1. BaLaCr2O6 [P4/mmm]: r²SCAN+U cell volume per atom 11.8 Å³/atom
2. LiY2Ge [Fm-3m]: DFT-r2SCAN cell volume per atom 22.4 Å³/atom
3. Dy2GeTe [I41/amd]: DFT-PBE (remark: 4f levels left out) theoretical band gap 0.00 eV
4. Fe2V2O7 [P-1]: r²SCAN+U magnetic moment per atom 0.00 μB/atom
5. VOF2·H2O [Pc]: r²SCAN+rVV10 cell volume per atom 9.6 Å³/atom
6. Mg2In2Se5 [Imm2]: r²SCAN+rVV10 magnetic moment per atom 0.00 μB/atom
7. cristobalite-like boron phosphate: DFT-r2SCAN calculated density 2.79 g/cm^3, decomposition energy (negative if stable) -180 meV atom⁻¹, cohesive energy 5.94 eV atom⁻¹; vs experimental value: density = 2.81 g/cm³
8. Sr3Ta2V2O12 [P4/mmm]: r²SCAN+U calculated density 6.43 g/cm^3, decomposition energy (negative if stable) 39 meV atom⁻¹, electronic density of states at the Fermi level N(E_F) 0.14 per eV per atom
9. Dy2SiTe [C2/m]: DFT-PBEsol cell volume per atom 26.0 Å³/atom
10. HfNI [R-3m]: r²SCAN+D4 calculated density 8.46 g/cm^3, decomposition energy (negative if stable) 53 meV atom⁻¹
11. Pd5ZnP [P4/mmm]: DFT-r2SCAN cell volume per atom 14.7 Å³/atom
12. Nb2VGa [P42/mmc]: DFT-PBE formation enthalpy -0.13 eV atom⁻¹
13. matlockite (lead chlorofluoride): DFT-r2SCAN formation enthalpy -2.04 eV atom⁻¹; vs experimental value: formation enthalpy = -534.7 kJ/mol, or -1.847 eV/atom (298 K)
14. LiCa10Al [I4/mmm]: DFT-r2SCAN magnetic moment per atom 0.00 μB/atom
15. GdPdAs [Pnma]: DFT-r2SCAN cell volume per atom 19.6 Å³/atom
16. cobalt(III) oxide [P-1]: r²SCAN+U calculated density 5.78 g/cm^3, decomposition energy (negative if stable) 137 meV atom⁻¹; vs experimental value: Co2O3 (phase not stated): density = 5.18 g/cm³ (given as specific gravity)
17. TmO(OH) [Pmn21]: optB86b-vdW decomposition energy (negative if stable) 32 meV atom⁻¹
18. GdTiSi [P4/nmm]: DFT-PBE calculated density 6.16 g/cm^3, decomposition energy (negative if stable) -2 meV atom⁻¹, cohesive energy 5.16 eV atom⁻¹, electronic density of states at the Fermi level N(E_F) 0.77 per eV per atom
19. CdFeO3 [Cm]: DFT-r2SCAN cell volume per atom 10.5 Å³/atom
20. MgAlSe2Br [P3m1]: r²SCAN+rVV10 cell volume per atom 24.6 Å³/atom
21. KAgC2O5 [P1]: DD-r²SCANH with spin-orbit coupling DD-r²SCANH E_g(min. direct) − E_g(fundamental) 0.00 eV
22. Ba2MgCd3Bi4 [P-4m2]: DFT-PBE formation enthalpy -0.48 eV atom⁻¹
23. KMgBi [P4/nmm]: HSEsol theoretical band gap 1.02 eV; vs experimental value: band gap = 0.02 eV (single crystal, 5.2 K, scanning tunnelling spectroscopy)
24. Ca6GaN5 [P63/mcm]: r²SCANh cell volume per atom 17.2 Å³/atom
25. KCa2Ta3O10 [Amm2]: DFT-r2SCAN theoretical band gap 2.71 eV
26. Li2Be2GeO5 [Pna21]: r²SCANh theoretical direct band gap 6.36 eV, calculated density 3.56 g/cm^3, decomposition energy (negative if stable) 59 meV atom⁻¹
27. chromium(III) sulfide [C2/m]: DFT-r2SCAN formation enthalpy -1.00 eV atom⁻¹; vs experimental value: Cr2S3 (phase not stated): formation enthalpy = -432.3 kJ/mol (298.15 K)
28. ZrMoAl [Cmcm]: DFT-r2SCAN cell volume per atom 17.9 Å³/atom
29. Na11Pt2Au7 [C2/m]: DFT-r2SCAN calculated density 8.06 g/cm^3, cohesive energy 2.66 eV atom⁻¹, electronic density of states at the Fermi level N(E_F) 0.29 per eV per atom
30. Hg3Te2Se [C2]: r²SCAN+rVV10 magnetic moment per atom 0.00 μB/atom
31. NaVWCl6 [P312]: r²SCAN+U calculated density 3.32 g/cm^3
32. RbCoBr3 [P63/mmc]: DFT-r2SCAN cell volume per atom 29.8 Å³/atom